Relaxed structures from a DFT study of Er on Be's site in BeO (P63mc)

They can include metastable forms and reference structures, such as a clean host or a free molecule. Learned potentials proposed many of the starting structures, and made any amorphous part.

A periodic cell (Be51ErO52, charge -1), relaxed in r2SCAN with forces of up to 0.48 eV/Å left:
104
Lattice="6.7271 6.991 0 -2.6908 9.3213 0 4.0363 2.3303 8.741" pbc="T T T"
Be 1.422 4.042 0.038
Be 5.271 6.094 0.041
Be 0.018 6.223 0.005
Be 2.708 6.262 0.01
Be 3.914 8.527 0.042
Be 1.321 8.565 0.003
Be 2.731 10.898 0.008
Be 5.368 11.041 0.044
Be 1.32 13.158 0.012
Be 4.007 13.265 0.008
O 1.361 3.912 1.69
O 4.03 3.881 1.672
O 0.003 6.236 1.659
O 2.699 6.241 1.673
O 5.365 6.208 1.693
O -1.355 8.572 1.652
O 1.331 8.568 1.66
O 4.022 8.555 1.687
O -0.015 10.884 1.657
O 2.689 10.892 1.672
O 5.384 10.918 1.686
O 4.033 13.236 1.66
O 6.685 8.576 1.885
Be 2.692 3.118 2.218
Be 4.023 5.434 2.227
Be 1.347 5.47 2.213
Be -0.004 7.789 2.203
Be 2.675 7.792 2.209
Be -1.353 10.115 2.248
Be 1.341 10.116 2.198
Be 4.038 10.117 2.198
Be 2.698 12.439 2.192
Be 5.387 12.466 2.21
Be 4.03 14.78 2.206
Be 5.344 7.765 2.276
Be 6.718 10.147 2.266
O 1.344 5.468 3.834
O -0.003 7.796 3.836
O 2.678 7.804 3.835
O 1.341 10.12 3.833
O 4.049 10.101 3.837
O 2.727 12.425 3.815
O 5.395 12.446 3.833
O 4.04 14.778 3.841
O 2.695 3.125 3.86
O 4.028 5.432 3.865
O 5.354 7.762 3.895
O 8.079 7.778 3.875
O 6.715 10.132 3.875
Be 1.325 3.924 4.38
Be 4.083 3.863 4.397
Be 5.372 6.209 4.419
Be 2.668 6.251 4.373
Be 1.33 8.571 4.385
Be 4.027 8.554 4.401
Be 6.72 8.56 4.393
Be -0.002 10.899 4.411
Be 2.701 10.865 4.352
Be 5.376 10.903 4.394
Be 4.069 13.224 4.362
Be 6.738 13.231 4.433
Be 5.383 15.549 4.403
O 4.242 3.766 5.995
O 5.392 6.219 6.027
O 2.668 6.343 5.963
O 1.321 8.593 6.025
O 4.043 8.55 6.039
O 6.717 8.56 6.036
O 9.407 8.56 6.021
O 2.722 10.808 5.98
O 5.357 10.892 6.031
O 7.97 10.873 5.968
O 4.11 13.22 5.982
O 6.684 13.278 6.006
O 5.367 15.561 6.035
Be 2.867 12.339 6.447
Be 1.32 10.14 6.542
Be 5.464 12.467 6.547
Be 4.025 14.76 6.542
Be 3.861 5.467 6.574
Be 2.658 7.826 6.554
Be 5.386 7.76 6.567
Be 8.069 7.782 6.564
Be 4.05 10.081 6.561
Be 6.689 10.117 6.554
Be 9.318 10.264 6.572
Be 6.723 14.749 6.551
Be 8.572 12.168 6.779
O 3.03 12.243 8.071
O 6.695 5.403 8.22
O 4.093 5.946 8.203
O 8.007 7.665 8.229
O 2.633 7.884 8.217
O 5.445 7.871 8.225
O 9.017 9.821 8.203
O 4.058 10.054 8.217
O 6.644 10.136 8.219
O 5.474 12.447 8.222
O 6.726 14.779 8.228
O 8.052 17.154 8.218
O 8.108 12.453 8.325
Er 3.975 3.934 8.455
Be 2.756 10.818 8.737
Be 4.141 13.173 8.736

A periodic cell (Be51ErO52, charge -1, atomic moments summing to 1.5 μB), relaxed in r2SCAN with forces of up to 0.33 eV/Å left:
104
Lattice="6.7271 6.991 0 -2.6908 9.3213 0 4.0363 2.3303 8.741" pbc="T T T"
Be 0.022 6.213 0.012
Be 5.285 6.151 0.014
Be 2.726 6.272 0.016
Be -1.274 8.478 0.006
Be 3.951 8.537 0.005
Be 1.329 8.557 0.009
Be 0.101 10.83 0.009
Be 2.741 10.894 0.022
Be 1.317 13.168 0.027
Be 3.992 13.289 0.016
Be 1.409 4.064 0.071
Be 5.334 11.077 0.07
O 1.37 3.93 1.706
O 4.037 3.886 1.679
O 0.008 6.228 1.672
O 2.712 6.245 1.68
O 5.369 6.231 1.673
O -1.347 8.556 1.661
O 1.342 8.559 1.666
O 4.035 8.567 1.66
O 0.006 10.874 1.662
O 2.698 10.889 1.669
O 5.364 10.929 1.706
O 4.026 13.241 1.669
O 6.726 8.602 1.878
Be 2.689 3.109 2.207
Be 4.037 5.44 2.23
Be 1.362 5.475 2.222
Be -0.001 7.784 2.206
Be 2.696 7.792 2.206
Be 5.382 7.798 2.229
Be -1.354 10.117 2.226
Be 1.35 10.108 2.2
Be 4.043 10.117 2.206
Be 2.696 12.44 2.204
Be 5.382 12.47 2.219
Be 4.028 14.789 2.199
Be 6.727 10.146 2.254
O 2.668 3.09 3.833
O 2.693 7.792 3.845
O 1.348 10.101 3.835
O 4.052 10.101 3.844
O 2.718 12.418 3.827
O 4.03 14.774 3.84
O 4.035 5.421 3.879
O 1.358 5.469 3.853
O 8.074 7.749 3.866
O -0.001 7.776 3.853
O 5.359 7.771 3.87
O 6.719 10.143 3.883
O 5.4 12.453 3.852
Be 4.036 3.822 4.409
Be 1.342 3.909 4.372
Be 2.704 6.236 4.394
Be 5.374 6.224 4.399
Be 1.34 8.556 4.384
Be 4.037 8.555 4.399
Be 6.726 8.559 4.37
Be -0.01 10.856 4.38
Be 2.7 10.861 4.371
Be 5.379 10.899 4.397
Be 4.05 13.221 4.361
Be 6.745 13.22 4.406
Be 5.37 15.531 4.407
O 4.037 3.567 5.96
O 2.688 6.306 6.01
O 5.401 6.287 6.017
O 9.374 8.463 5.996
O 1.32 8.562 6.025
O 4.048 8.553 6.043
O 6.741 8.575 6.026
O 2.721 10.79 5.991
O 5.377 10.891 6.039
O 8.044 10.902 5.986
O 4.084 13.205 5.978
O 6.761 13.21 6.046
O 5.351 15.502 6.047
Be 9.322 10.043 6.488
Be 1.331 10.115 6.543
Be 2.79 12.37 6.482
Be 8.049 7.728 6.566
Be 2.668 7.831 6.572
Be 5.412 7.816 6.57
Be 4.049 10.089 6.575
Be 6.724 10.123 6.56
Be 5.42 12.443 6.564
Be 8.173 12.421 6.591
Be 3.95 14.72 6.593
Be 6.714 14.758 6.57
Be 4.04 5.671 6.693
O 9.038 9.868 8.097
O 3.07 12.194 8.088
O 8.023 7.678 8.229
O 2.607 7.922 8.222
O 5.471 7.888 8.222
O 4.074 10.037 8.226
O 6.663 10.144 8.217
O 5.489 12.449 8.221
O 6.721 14.776 8.23
O 8.045 17.161 8.212
O 6.69 5.41 8.256
O 4.04 6.064 8.279
O 8.132 12.454 8.252
Er 4.05 3.992 8.384

A periodic cell (Be111ErO112, charge +1), relaxed in r2SCAN:
224
Lattice="-1.3454 11.6517 -4.3705 -9.4179 6.991 4.3705 9.4179 -2.3303 8.741" pbc="T T T"
O -1.345 8.556 -2.722
O -2.693 10.887 -2.724
O 0.005 10.886 -2.725
O -4.026 13.197 -2.724
Be -1.344 10.1 -2.179
Be -2.739 12.4 -2.062
O 0.001 3.485 -0.651
O -1.383 5.529 -0.536
O -2.698 7.796 -0.534
O 0.002 7.796 -0.532
O -4.038 10.101 -0.533
O -1.346 10.112 -0.529
O 1.348 10.102 -0.533
O -5.379 12.425 -0.532
O -2.72 12.411 -0.46
O -6.705 14.737 -0.535
Er 0.004 1.553 -0.053
Be -1.388 4.026 -0.006
Be -2.713 6.261 0.006
Be 0.002 6.261 -0.001
Be -4.037 8.555 0
Be -1.346 8.559 0.005
Be 1.353 8.556 0.005
Be -5.377 10.877 0.003
Be -2.696 10.862 0.037
Be 0.006 10.861 0.036
Be -6.719 13.199 0
Be -4.049 13.206 0.036
Be -1.344 13.203 0.031
Be -8.044 15.492 0.004
Be -5.368 15.526 0.003
Be -9.317 17.755 -0.009
O -4.024 3.877 1.65
O -1.331 3.881 1.649
O 1.335 3.879 1.649
O -4.019 8.548 1.65
O -6.686 8.554 1.619
O -8.042 10.904 1.618
O 2.675 10.878 1.649
O -6.715 13.217 1.649
O -5.371 6.209 1.653
O -2.688 6.219 1.658
O 0.003 6.218 1.652
O 2.694 6.215 1.66
O -1.339 8.546 1.656
O 1.347 8.545 1.656
O 4.034 8.544 1.656
O -5.374 10.878 1.657
O -2.689 10.868 1.673
O -0.005 10.866 1.672
O -9.417 13.215 1.653
O -4.04 13.21 1.672
O -1.345 13.203 1.67
O -8.066 15.533 1.656
O -5.376 15.54 1.651
O 0.001 1.553 1.984
Be -2.686 3.105 2.193
Be 2.691 3.103 2.193
Be -4.023 5.433 2.189
Be 4.031 5.425 2.19
Be -1.342 5.454 2.196
Be 1.348 5.451 2.197
Be -5.34 7.763 2.178
Be -2.677 7.773 2.192
Be 0.004 7.773 2.191
Be 2.686 7.767 2.192
Be -6.715 10.104 2.167
Be -4.031 10.097 2.195
Be -1.346 10.094 2.204
Be 1.336 10.096 2.195
Be 4 10.096 2.177
Be -5.38 12.432 2.195
Be -2.691 12.427 2.197
Be 0.001 12.426 2.197
Be -8.055 12.465 2.178
Be -9.415 14.771 2.189
Be -6.715 14.767 2.19
Be -4.04 14.761 2.198
Be -8.056 17.082 2.192
Be 1.395 0.748 2.309
Be 0.002 3.161 2.312
O -7.742 7.577 3.718
O 6.405 9.91 3.719
O 4.042 0.78 3.839
O -2.676 3.1 3.842
O 2.682 3.096 3.844
O 5.38 3.106 3.838
O -6.666 5.359 3.833
O -4.008 5.423 3.838
O -1.339 5.437 3.843
O 1.345 5.435 3.844
O 4.02 5.41 3.84
O 5.326 7.689 3.833
O -5.281 7.756 3.834
O -2.659 7.767 3.843
O 0.003 7.762 3.842
O 2.671 7.754 3.841
O -6.75 10.083 3.835
O -4.035 10.097 3.844
O -1.35 10.095 3.849
O 1.32 10.094 3.844
O 3.944 10.087 3.833
O -5.382 12.426 3.843
O -2.69 12.427 3.844
O 0.001 12.426 3.844
O -8.032 12.518 3.836
O -6.712 14.783 3.841
O -4.04 14.757 3.84
O 1.376 0.759 3.91
O 0.002 3.14 3.914
Be 4.035 -0.773 4.372
Be 2.707 1.552 4.407
Be 5.383 1.557 4.371
Be -1.351 3.897 4.409
Be 1.357 3.895 4.41
Be 4.03 3.87 4.375
Be -5.339 6.191 4.367
Be -2.675 6.215 4.377
Be 0.003 6.214 4.382
Be 2.685 6.205 4.377
Be 5.358 6.169 4.374
Be 6.631 8.434 4.362
Be -6.58 8.512 4.363
Be -3.983 8.545 4.378
Be -1.33 8.544 4.381
Be 1.335 8.54 4.378
Be 4 8.522 4.366
Be 5.242 10.845 4.362
Be -5.373 10.876 4.375
Be -2.69 10.876 4.377
Be -0.011 10.874 4.377
Be 2.644 10.872 4.377
Be -8.025 11.014 4.364
Be -6.7 13.248 4.379
Be -4.034 13.199 4.372
Be -1.344 13.199 4.372
Be 1.347 13.2 4.37
Be -5.375 15.548 4.372
Be -2.69 15.517 4.353
O 6.692 -0.764 5.991
O 2.697 1.556 6.043
O 5.379 1.558 6.026
O -1.35 3.892 6.048
O 1.354 3.89 6.049
O 4.036 3.881 6.024
O 6.719 3.9 6.016
O -5.375 6.214 6.019
O -2.683 6.216 6.03
O 0.003 6.214 6.036
O 2.69 6.211 6.03
O 5.378 6.213 6.024
O -6.734 8.533 6.018
O -4.028 8.546 6.026
O -1.337 8.543 6.032
O 1.344 8.543 6.03
O 4.035 8.543 6.017
O -5.391 10.864 6.021
O -2.693 10.871 6.025
O -0.001 10.873 6.025
O 2.69 10.869 6.025
O -4.043 13.186 6.019
O -1.343 13.196 6.026
O 1.357 13.188 6.017
O -2.699 15.496 5.991
Be 6.719 0.785 6.537
Be 8.059 3.145 6.547
Be -4.058 14.725 6.547
Be -1.343 14.744 6.537
Be 4.036 0.777 6.563
Be 0.002 3.105 6.562
Be 2.698 3.106 6.568
Be 5.38 3.113 6.557
Be -4.029 5.437 6.555
Be -1.341 5.443 6.571
Be 1.346 5.441 6.571
Be 4.036 5.432 6.557
Be 6.722 5.448 6.557
Be -5.363 7.762 6.563
Be -2.685 7.77 6.556
Be 0.003 7.766 6.565
Be 2.69 7.766 6.552
Be 5.368 7.759 6.562
Be -4.035 10.096 6.56
Be -1.345 10.1 6.556
Be 1.342 10.099 6.557
Be 4.024 10.089 6.563
Be -2.692 12.421 6.556
Be 0.005 12.421 6.556
Be 2.699 12.417 6.558
O 4.04 0.775 8.212
O 6.754 0.765 8.206
O 0.002 3.1 8.204
O 2.699 3.103 8.21
O 5.384 3.109 8.211
O -4.036 5.443 8.202
O -1.336 5.444 8.235
O 1.342 5.443 8.235
O 4.042 5.434 8.204
O -2.692 7.774 8.199
O 0.003 7.762 8.232
O 2.7 7.771 8.197
O -1.344 10.104 8.203
O 1.346 10.103 8.203
O -2.69 12.427 8.208
O 0.003 12.427 8.209
O -1.343 14.784 8.205
Be 5.377 1.558 8.743
Be 1.35 3.864 8.723
Be 4.038 3.882 8.741
Be -2.705 6.226 8.723
Be 2.711 6.222 8.722
Be -1.357 8.558 8.721
Be 1.364 8.556 8.721
Be -2.693 10.875 8.738
Be 0 10.875 8.739
Be -1.344 13.195 8.741
Be 0.003 6.216 8.758
O 1.359 3.844 10.361
O -1.37 8.575 10.36
O 0.003 6.215 10.53
Be -1.456 5.372 10.845
Be 1.461 5.371 10.844
Be 0.002 7.9 10.845
Be 2.717 3.074 10.918

A periodic cell (Be111ErO112, charge -1), relaxed in r2SCAN:
224
Lattice="-1.3454 11.6517 -4.3705 -9.4179 6.991 4.3705 9.4179 -2.3303 8.741" pbc="T T T"
O -1.336 8.547 -2.723
O -2.692 10.848 -2.695
O 0.009 10.877 -2.732
O -4.048 13.186 -2.69
Be -1.338 10.093 -2.185
Be -2.716 12.408 -2.113
O 0.068 3.604 -0.552
O -1.383 5.546 -0.533
O -2.687 7.797 -0.537
O 0.011 7.798 -0.535
O -4.036 10.093 -0.527
O -1.34 10.103 -0.532
O 1.347 10.101 -0.542
O -5.381 12.413 -0.524
O -2.709 12.409 -0.483
O -6.7 14.726 -0.531
Er -0.057 1.587 -0.293
Be -1.36 4.033 0.028
Be -2.71 6.254 -0.001
Be 0.015 6.254 -0.008
Be -4.024 8.546 -0.004
Be -1.336 8.553 -0.002
Be 1.361 8.558 -0.003
Be -5.379 10.867 0.008
Be -2.69 10.863 0.017
Be 0.007 10.869 0.011
Be -6.72 13.187 0.008
Be -4.041 13.199 0.02
Be -1.341 13.201 0.006
Be -8.038 15.487 0.005
Be -5.362 15.519 0.001
Be -9.314 17.774 -0.02
O -6.61 8.541 1.601
O -3.989 8.545 1.645
O 1.352 8.544 1.649
O -8.048 10.882 1.637
O 2.657 10.87 1.637
O -5.37 15.532 1.647
O -4.03 3.876 1.663
O -1.334 3.902 1.679
O 1.37 3.899 1.676
O -5.352 6.197 1.65
O -2.677 6.219 1.66
O 0.015 6.22 1.653
O 2.708 6.222 1.66
O -1.327 8.542 1.65
O 4.033 8.534 1.655
O -5.365 10.875 1.657
O -2.682 10.867 1.661
O -0.009 10.868 1.656
O -9.408 13.223 1.655
O -6.711 13.21 1.651
O -4.035 13.207 1.664
O -1.35 13.199 1.655
O -8.057 15.53 1.655
O -0.028 1.57 1.869
Be 1.352 0.773 2.228
Be -2.685 3.103 2.187
Be 2.702 3.099 2.189
Be -4.012 5.424 2.186
Be 1.362 5.45 2.2
Be 4.045 5.428 2.184
Be -1.331 5.452 2.2
Be -5.309 7.756 2.174
Be -2.662 7.766 2.189
Be 0.016 7.77 2.186
Be 2.697 7.769 2.189
Be -6.73 10.093 2.163
Be -4.025 10.094 2.188
Be -1.34 10.092 2.192
Be 1.337 10.101 2.185
Be 3.992 10.1 2.173
Be -8.063 12.427 2.185
Be -5.377 12.427 2.191
Be -2.688 12.426 2.189
Be 0.001 12.426 2.186
Be -9.406 14.764 2.184
Be -6.711 14.759 2.189
Be -4.028 14.761 2.197
Be -8.058 17.086 2.183
Be 0.006 3.139 2.259
O -7.708 7.557 3.69
O 4.035 0.769 3.822
O -2.673 3.096 3.845
O 2.695 3.088 3.837
O 5.389 3.109 3.825
O -6.651 5.344 3.831
O -3.997 5.418 3.838
O -1.328 5.441 3.846
O 1.353 5.434 3.844
O 4.022 5.397 3.831
O 5.312 7.643 3.835
O -5.264 7.751 3.829
O -2.648 7.765 3.839
O 0.01 7.761 3.837
O 2.673 7.752 3.837
O 6.334 9.793 3.817
O -6.727 10.084 3.833
O -4.023 10.095 3.837
O -1.344 10.093 3.84
O 1.316 10.09 3.837
O 3.924 10.081 3.836
O -5.367 12.428 3.84
O -2.682 12.425 3.837
O 0.001 12.42 3.838
O -7.996 12.554 3.841
O -6.698 14.794 3.838
O -4.027 14.761 3.839
O 1.36 0.761 3.864
O 0.008 3.128 3.887
Be 4.039 -0.771 4.366
Be 2.703 1.54 4.386
Be 5.387 1.551 4.421
Be -1.34 3.89 4.393
Be 1.362 3.88 4.386
Be 4.041 3.859 4.375
Be -5.334 6.188 4.363
Be -2.667 6.212 4.378
Be 0.014 6.212 4.382
Be 2.697 6.203 4.369
Be 5.358 6.15 4.371
Be 6.628 8.391 4.392
Be -6.597 8.501 4.352
Be -3.978 8.541 4.377
Be -1.322 8.54 4.379
Be 1.343 8.539 4.374
Be 4.013 8.517 4.362
Be 5.247 10.813 4.4
Be -5.366 10.87 4.369
Be -2.684 10.874 4.372
Be -0.006 10.871 4.373
Be 2.645 10.871 4.373
Be -7.989 11.038 4.395
Be -4.023 13.206 4.372
Be -1.337 13.201 4.372
Be 1.36 13.187 4.36
Be -6.681 13.262 4.378
Be -5.362 15.554 4.375
O 6.621 -0.809 5.949
O 2.668 1.546 6.024
O 5.284 1.605 5.993
O -1.341 3.888 6.035
O 1.356 3.876 6.022
O 4.029 3.894 6.016
O 6.715 3.913 6.011
O -5.371 6.209 6.011
O -2.678 6.214 6.023
O 0.014 6.209 6.026
O 2.704 6.213 6.013
O 5.382 6.205 6.023
O -6.725 8.535 6.006
O -4.023 8.543 6.019
O -1.331 8.54 6.025
O 1.351 8.538 6.024
O 4.039 8.535 6.02
O -5.376 10.865 6.016
O -2.685 10.869 6.016
O 0.005 10.868 6.019
O 2.688 10.858 6.031
O -4.03 13.188 6.013
O -1.338 13.188 6.022
O 1.369 13.162 6.014
O -2.68 15.508 6.005
Be 4.064 0.79 6.541
Be 2.708 3.093 6.547
Be 5.384 3.069 6.538
Be 8.051 3.149 6.544
Be -4.026 5.434 6.549
Be 1.368 5.426 6.547
Be 4.045 5.422 6.549
Be -1.339 14.761 6.532
Be 0.007 3.103 6.555
Be -1.332 5.441 6.575
Be 6.725 5.441 6.551
Be -5.368 7.762 6.559
Be -2.683 7.769 6.564
Be 0.01 7.759 6.573
Be 2.695 7.76 6.553
Be 5.374 7.75 6.566
Be -4.027 10.092 6.561
Be -1.339 10.098 6.553
Be 1.344 10.088 6.564
Be 4.026 10.081 6.571
Be -2.685 12.422 6.555
Be 0.01 12.417 6.554
Be 2.709 12.405 6.558
Be -4.026 14.752 6.552
Be 7.238 0.484 6.771
O 4.036 0.764 8.209
O 0.012 3.097 8.197
O 2.72 3.084 8.191
O 5.392 3.108 8.21
O -4.04 5.437 8.182
O -1.325 5.443 8.218
O 1.396 5.409 8.174
O 4.066 5.424 8.193
O -2.69 7.772 8.19
O 0.009 7.752 8.217
O 2.703 7.762 8.196
O -1.339 10.11 8.185
O 1.348 10.091 8.209
O -2.682 12.421 8.205
O 0.013 12.418 8.207
O -1.331 14.766 8.205
O 6.737 0.77 8.307
Be 5.384 1.549 8.727
Be 1.375 3.847 8.709
Be 4.056 3.869 8.73
Be -2.707 6.229 8.724
Be 2.734 6.207 8.71
Be -1.361 8.558 8.725
Be -2.689 10.868 8.739
Be 0.003 10.865 8.744
Be -1.332 13.193 8.736
Be -1.331 3.889 8.758
Be 0.064 6.179 8.756
Be 1.348 8.533 8.759
O 1.41 3.783 10.342
O -1.369 8.658 10.321
O 0.235 6.076 10.358
Be 1.545 5.321 10.806
Be 2.737 3.046 10.915
Be -1.443 5.572 10.927
Be -0.167 7.791 10.93

A periodic cell (Be111ErO112, charge -3), relaxed in r2SCAN with forces of up to 0.13 eV/Å left:
224
Lattice="-1.3454 11.6517 -4.3705 -9.4179 6.991 4.3705 9.4179 -2.3303 8.741" pbc="T T T"
O -1.354 8.555 -2.722
O 0.021 10.833 -2.651
O -2.708 10.878 -2.708
O -4.051 13.208 -2.714
Be -1.354 10.099 -2.183
Be -2.689 12.429 -2.156
O -0.072 3.577 -0.613
O -1.414 5.575 -0.526
O -2.707 7.812 -0.539
O -0.003 7.8 -0.534
O -4.038 10.098 -0.545
O -1.353 10.107 -0.526
O 1.349 10.093 -0.519
O -5.382 12.425 -0.548
O -2.709 12.42 -0.502
O -6.692 14.718 -0.54
Be -1.412 4.023 -0.011
Be -0.009 6.247 -0.016
Be -2.727 6.277 0.005
Be 1.35 8.548 0.002
Be -4.048 8.565 0.001
Be -1.352 8.562 -0.003
Be -2.706 10.873 0.017
Be -0.003 10.867 0.016
Be 2.689 10.871 0.015
Be -6.714 13.184 -0.002
Be -4.046 13.196 0.012
Be -1.348 13.202 -0.001
Be -8.038 15.461 0
Be -5.368 15.521 -0.005
Be -5.385 10.871 0.055
Be -9.283 17.719 0.073
O -4.031 3.875 1.645
O 0.002 6.217 1.649
O -6.578 8.478 1.602
O -3.978 8.55 1.639
O -1.328 8.546 1.648
O 4.004 8.534 1.649
O -5.262 10.94 1.614
O -8.072 10.956 1.568
O -9.425 13.239 1.65
O -6.712 13.221 1.641
O -4.027 13.231 1.648
O -5.379 15.54 1.641
O -1.357 3.895 1.66
O 1.335 3.895 1.667
O -5.332 6.186 1.657
O -2.684 6.224 1.66
O 2.687 6.211 1.656
O 1.337 8.538 1.653
O -2.663 10.876 1.656
O -0.016 10.87 1.658
O 2.615 10.88 1.651
O -1.347 13.21 1.65
O -8.06 15.519 1.662
O 0.033 1.534 1.863
Be 1.376 0.757 2.246
Be -2.69 3.101 2.18
Be 0.001 3.1 2.215
Be 2.691 3.11 2.191
Be -4.017 5.425 2.185
Be -1.343 5.441 2.187
Be 1.344 5.439 2.19
Be 4.037 5.425 2.176
Be -5.305 7.767 2.185
Be -2.669 7.779 2.186
Be 0.002 7.766 2.184
Be 2.685 7.76 2.185
Be -4.06 10.12 2.171
Be -1.353 10.103 2.191
Be 1.313 10.097 2.19
Be 3.963 10.101 2.19
Be -8.059 12.44 2.166
Be -5.378 12.389 2.168
Be -2.697 12.431 2.182
Be -0.012 12.433 2.19
Be -9.423 14.771 2.178
Be -6.714 14.751 2.186
Be -4.039 14.757 2.18
Be -8.053 17.069 2.211
Be -7.353 9.673 2.377
O -2.68 3.1 3.833
O 5.371 3.112 3.837
O -6.628 5.288 3.842
O -3.997 5.415 3.834
O -1.333 5.437 3.836
O 1.34 5.437 3.841
O 4.014 5.415 3.836
O 2.665 7.749 3.834
O 5.317 7.688 3.827
O -5.201 7.758 3.843
O -2.635 7.769 3.833
O 0.005 7.765 3.833
O 6.283 9.924 3.753
O -4.031 10.1 3.838
O -1.355 10.102 3.837
O 1.296 10.094 3.834
O 3.883 10.088 3.842
O -5.389 12.424 3.834
O -2.705 12.427 3.82
O 0.001 12.427 3.822
O -8.035 12.523 3.833
O -4.06 14.745 3.814
O -6.72 14.776 3.837
O 1.369 0.761 3.89
O 4.045 0.772 3.856
O 0.002 3.124 3.87
O 2.68 3.106 3.852
O -6.762 10.067 3.911
O -7.528 7.453 3.957
Er -9.325 8.495 3.969
Be -5.404 10.863 4.334
Be -2.701 15.517 4.344
Be 2.697 1.552 4.39
Be 5.387 1.56 4.382
Be -1.345 3.881 4.376
Be 1.341 3.89 4.391
Be 4.026 3.878 4.373
Be -5.348 6.194 4.36
Be -2.676 6.216 4.365
Be 0.002 6.215 4.377
Be 2.681 6.206 4.377
Be 5.36 6.186 4.362
Be -6.532 8.5 4.446
Be 1.339 8.545 4.368
Be 4.004 8.535 4.357
Be 6.623 8.499 4.369
Be -3.957 8.556 4.376
Be -1.328 8.554 4.371
Be -2.704 10.887 4.371
Be -0.024 10.885 4.378
Be 2.622 10.877 4.375
Be 5.228 10.862 4.361
Be -8.085 10.985 4.37
Be -6.705 13.23 4.365
Be -4.043 13.195 4.36
Be -1.352 13.208 4.42
Be 1.334 13.207 4.369
Be -5.379 15.544 4.37
O -2.762 15.49 5.936
O 6.514 -0.745 5.992
O 2.676 1.566 6.029
O 5.333 1.588 6.022
O -1.35 3.885 6.01
O 1.34 3.897 6.035
O 4.019 3.896 6.017
O 6.683 3.949 6.012
O -5.377 6.211 6.025
O -2.697 6.222 6.003
O -0.006 6.22 6.014
O 2.678 6.214 6.026
O 5.361 6.227 6.016
O -4.018 8.545 6.034
O -1.347 8.549 6.005
O 1.355 8.544 6.002
O 4.029 8.543 6.011
O 0.006 10.846 6.015
O -5.389 10.87 6.023
O -2.712 10.852 6.016
O 2.683 10.864 6.018
O -1.347 13.066 5.98
O -4.055 13.183 6.006
O 1.37 13.152 6.007
O -6.681 8.545 6.093
Be 6.715 0.785 6.515
Be -1.362 5.434 6.542
Be 6.708 5.47 6.546
Be 0 7.789 6.542
Be -1.353 10.108 6.549
Be -2.664 12.443 6.53
Be -0.033 12.436 6.536
Be -4.04 14.738 6.535
Be 4.018 0.784 6.554
Be -0.004 3.107 6.566
Be 2.685 3.116 6.564
Be 5.369 3.127 6.551
Be 8.031 3.174 6.554
Be -4.033 5.437 6.554
Be 1.326 5.45 6.596
Be 4.027 5.442 6.559
Be -5.353 7.761 6.585
Be -2.68 7.771 6.564
Be 2.69 7.768 6.565
Be 5.366 7.775 6.563
Be -4.039 10.1 6.554
Be 1.338 10.097 6.553
Be 4.029 10.09 6.559
Be 2.696 12.404 6.551
Be -1.29 15.508 6.746
O -1.401 5.409 8.137
O -0.001 7.833 8.136
O 4.021 0.779 8.202
O 6.707 0.789 8.202
O -0.001 3.102 8.194
O 2.7 3.107 8.191
O 5.373 3.121 8.206
O -4.059 5.433 8.19
O 4.042 5.431 8.189
O 1.307 5.46 8.239
O -2.697 7.778 8.196
O 2.695 7.768 8.194
O -1.358 10.128 8.187
O 1.347 10.121 8.186
O -2.701 12.437 8.197
O 0.001 12.425 8.206
O -1.336 14.803 8.278
Be 5.369 1.56 8.729
Be 4.029 3.888 8.749
Be -0.115 6.282 8.733
Be 1.355 8.56 8.716
Be -2.696 10.895 8.734
Be -0.011 10.881 8.735
Be -1.351 13.23 8.699
Be 1.343 3.881 8.763
Be -2.708 6.221 8.769
Be 2.692 6.215 8.764
Be -1.358 8.567 8.766
O -0.585 6.552 10.155
O 1.477 3.786 10.342
O -1.474 8.714 10.364
Be 2.731 3.041 10.925
Be -1.348 5.369 10.859
Be 0.047 7.81 10.858
Be 1.51 5.341 11.053
